Simulation summary

GaAlTeS in P3m1, -0.8% isotropic strain within the (0001) plane
functional: r2SCAN+rVV10
atomic volume: 26 A^3/atom

Sr2Ag3Al in Cm
functional: HSE06
atomic volume: 26 A^3/atom

epsilon-Ti2N, [110] axis strained uniaxially by -0.75%
functional: r2SCAN-L
atomic volume: 12 A^3/atom
experimental value: unstrained Ti2N (P42/mnm): volume = 12.37 Å³/atom (diffraction)

Cs2MgI4 in I4/mmm
functional: PBEsol+D3(BJ)
atomic volume: 42 A^3/atom